Calculated properties

Within r²SCAN+rVV10, AgCdInSe$_3$ (No. 8) is found to have a bulk modulus of 53 GPa.

a (21-30)-oriented HfZr$_5$N$_6$ surface (No. 193) was studied in PBEsol, where its surface energy equals 2.4 J/m2.

a (110)-oriented Ba$_2$CoH$_6$ surface (No. 225) was studied in r²SCAN, where its work function equals 2.3 eV.

Within r²SCAN+U+rVV10, Ba$_2$Cu$_2$O$_5$ (No. 33) is found to have a formation energy of -1.7 eV/atom.

Ca3ScAl8 (P-4m2) was studied in r²SCAN (remark: the crystal is unstable), where its energy given off on taking up F2 equals 12.85 eV per molecule.

AgO (P21/c) was studied in HSE06, where its calculated band gap equals 0.9 eV. When AgO (P21/c) is measured, the band gap is 1.1 eV (upper end of a quoted experimental range).

Within r²SCAN, La$_3$CoCu (No. 2) is found to have a density of 6.58 g/cm³, an energy above competing phases of 65 meV/atom, a cohesive energy of 4.12 eV/atom and a states at Fermi level of 0.89 per eV per atom.

Within HSE06, GdBiO3 (R-3) is found to have a calculated band gap of 3.9 eV. In the lab, GdBiO3 (fluorite-type cubic, Fm-3m) shows a band gap of 2.25 eV (powder, UV-Vis diffuse reflectance).

Within r²SCAN, a (212)-oriented MnTl$_3$ surface (No. 136) is found to have a surface energy of 0.5 J/m2.

Rh$_4$SiAs$_3$ (No. 6) was studied in r²SCAN, where its formation energy equals -0.6 eV/atom.

Within r²SCAN+U, CrTaO4 (I41md) is found to have a shear modulus of 115 GPa and a Young's modulus of 296 GPa. When CrTaO4 (alloy, P42/mnm) is measured, the shear modulus is 107 GPa and the Young's modulus is 268 GPa.

a (100)-oriented Sc$_2$FeRh$_5$B$_2$ surface (No. 127) was studied in r²SCAN, where its surface energy equals 2.4 J/m2.

Within r²SCAN, a (111)-oriented Ti$_2$Sn$_3$ surface (No. 64) is found to have a work function of 4.5 eV.

Rb$_2$LiNbS$_4$ (No. 70) was studied in an optimally tuned hybrid with spin-orbit coupling, where its calculated band gap equals 4.3 eV.

Ca2PbO4 (Pbam) was studied in derived from DFT (r²SCAN), where its band gap of the r2SCAN run from which G0W0 starts equals 1.96 eV.

Within r²SCAN, a (11-21)-oriented Ta$_2$Ni$_3$Ga surface (No. 194) is found to have a surface energy of 2.5 J/m2.

Within r²SCAN+rVV10, a (110)-oriented Te$_3$Se surface (No. 12) is found to have a work function of 4.9 eV.

Sc$_3$OsCu$_2$ (No. 164) was studied in r²SCAN, where its shear modulus equals 51 GPa and its Young's modulus equals 135 GPa.

Within diffusion Monte Carlo on cohesion (with LDA's fixed nodes), NaBaTeF (No. 129) is found to have a cohesive energy by diffusion Monte Carlo of 4.09 eV per atom.

Within r²SCAN, MnGa2 (P-1) is found to have a formation energy of -0.1 eV/atom.

Within the RPA on formation and cohesion (on r²SCAN's orbitals), Fe$_3$Co$_4$Al (No. 123) (remark: from ferromagnetic hcp Co) is found to have a formation energy by the RPA of -0.167 eV per atom.

Within derived from diffusion Monte Carlo on cohesion (with LDA's fixed nodes) and from the RPA on formation and cohesion (on r²SCAN's orbitals), Mg2Al2S5 (P-3m1) is found to have a shortfall of the RPA's cohesive energy of 0.19 eV per atom.

a (103)-oriented Al$_2$SiSe surface (No. 122) was studied in r²SCAN+rVV10, where its surface energy equals 1.0 J/m2.

Within HSE06, Ruddlesden-Popper strontium orthostannate (No. 139) is found to have a calculated band gap of 4.6 eV. Measurements on Sr2SnO4 (Cmce) find an optical gap of 4.6 eV (roughly, at an unstated temperature, by optical absorption).